Calculated properties

With PBEsol, from the optical spectrum, we obtain for half-Heusler MgNiSb (space group F4̄3m) (wavelength: 555, thickness: 10) a plasma frequency ω_p of the free electrons of 5.90 eV.
Calculations on LuTe (space group P6₃/mmc) with r²SCAN+rVV10 yield a volume per atom of 27.1 Å^3/atom. Experiment gives LuTe (Fm-3m) a volume of 26.48 Å³/atom (diffraction).